Simulation summary

formula, symmetry, system, theory, remark, result, experimental value
IrO2, P42/mnm, "(110) surface, 12.8 Å film", RPBE, -, mean density of states in a window of roughly ±0.2 eV centred on EF 0.643 states/eV per atom, -
ordered GeS0.25Se0.25Te0.5, Cm, "(010) surface plane, 6.0 Å thick film", DFT-PBEsol, -, γ_surf 0.42 J m⁻², -
MoSi4C5, R3m, -, GFN1-xTB (tight binding), "doubtful: the average over energy may be far from the value at the Fermi level itself, and can even change the other way", mean density of states in a window of roughly ±0.4 eV centred on EF 0.303 states/eV per atom, -
ε-Au3In, -, "(100) surface plane, 9.4 Å thick film", DFT (LDA), -, average distance from each atom to its closest neighbor 2.883 Å; slab thickness between the outermost nuclei 7.424 Å; shortest interatomic distance 2.865 Å, -
FeSe, -, 2D sheet, DFT (LDA), -, E_vac − EF 4.28 eV, -
monoclinic Ba2BiTaO6, -, -, SevenNet-l3i5 (machine-learned potential), -, ΔEf -2.54 eV per atom, -
Hf3Nb2C2N3, Imm2, -, DFT-PBEsol, -, mean density of states in a window of roughly ±0.4 eV centred on EF 0.358 states/eV per atom, -
ZrRuN2, R-3m, "(11-20) surface plane, 6.6 Å thick film", DFT-PBEsol, -, γ_surf 2.95 J m⁻², -
ordered Sn0.25Si0.25Ge0.5, Pmn2_1, -, DFT-PBE, -, mean density of states in a window of roughly ±0.4 eV centred on EF 0.049 states/eV per atom, -
D0a NbNi3, -, "(100) surface plane, 6.3 Å thick film", DFT-PBEsol, -, γ_surf 2.43 J m⁻², -
NiFe, C2, "cobalt atom occupying an iron lattice site (CoFe) (site 2 of 3), dopant: Co, 16.7%", DFT-r2SCAN, -, mean density of states in a window of roughly ±0.4 eV centred on EF 0.700 states/eV per atom; spin polarisation in the vicinity of the Fermi level -61.89 %; total magnetic moment per cell 20.25 Bohr magnetons; maximum local spin moment 3.009 Bohr magnetons, -
α-MoB2, -, "(11-20) surface plane, 4.5 Å thick film", DFT-PBEsol, -, mean density of states in a window of roughly ±0.2 eV centred on EF 0.602 states/eV per atom, -
alpha-cristobalite SiO2, P4_12_12, "(100) surface plane, 10.1 Å thick film", DFT-HSE06, -, theoretical E_gap 4.22 eV, "bulk SiO2 (amorphous, fused silica): band gap 8.9 eV"
bcc Fe, Im-3m, -, DFT (LDA), -, mean density of states in a window of roughly ±0.4 eV centred on EF 1.021 states/eV per atom; spin polarisation in the vicinity of the Fermi level 32.30 %; maximum local spin moment 2.079 Bohr magnetons; G_VRH 108.9 GPa; E_VRH 284.4 GPa; second-order elastic constant C11 351.8 GPa, "ordered moment 2.22 μB (bcc, for Fe, polarised neutron diffraction), shear modulus 81.4 GPa (polycrystal, 293 K, soft), Young's modulus 197 GPa (298 K), C11 243.1 GPa (measured constants extrapolated to 0 K)"
AgTlSe, Pnma, "(010) surface, 4.6 Å film", DFT-r2SCAN, -, VBM depth below vacuum 4.04 eV, -
SrAuSi3, I4mm, "neutral silicon on the gold site (SiAu), relative to the pure elements, supercell of 25 atoms", RPBE, doubtful: it includes the strain energy of another functional's geometry, defect formation energy 1.21 eV, -
ordered PdPtTe0.5Se1.5S2, -, 2D sheet, RPBE, doubtful, electron affinity 3.74 eV, -
ordered In0.5Al0.25Ga0.25Se0.5Te0.5, Pm, "2D sheet, number of layers: 2", r2SCAN+D3(BJ), -, hole conductivity effective mass (directional harmonic mean) 1.696 m₀, -
ordered MgS0.5Se0.5, P4/mmm, "(110) surface plane, 5.3 Å thick film", DFT-r2SCAN, -, theoretical lowest direct bandgap 3.537 eV, -
NiAl7, Fmmm, -, DFT-PBEsol, -, unit-cell parameter a 5.548 Å; unit-cell parameter b 5.570 Å; length of lattice vector c 15.48 Å; crystallographic density Dx 3.437 g/cc; average distance from each atom to its closest neighbor 2.698 Å; Ni–neighbour distance averaged over the 12 closest atoms 2.708 Å, -
LiH2N, C2, "Cd substituting for Li (4-fold site), 1 in 8", DFT-PBEsol, -, unit-cell parameter a 7.383 Å; length of lattice vector c 5.338 Å; average distance from the impurity site to the 4 nearest atoms 2.299 Å; relative change in volume per atom 17.44 %, -
CuS2, Pnnm, "(100) surface plane, 11.8 Å thick film", DFT-PBE, -, average distance from each atom to its closest neighbor 2.155 Å; slab thickness between the outermost nuclei 11.09 Å; shortest interatomic distance 2.045 Å, -
HfS2, P63mc, "sheet, 4 layers", PBE+D3(BJ), doubtful, VBM depth below vacuum 6.21 eV, -
α-cristobalite-like CO2, -, "(001) surface plane, 4.2 Å thick film", DFT-r2SCAN, -, electron affinity 3.69 eV, -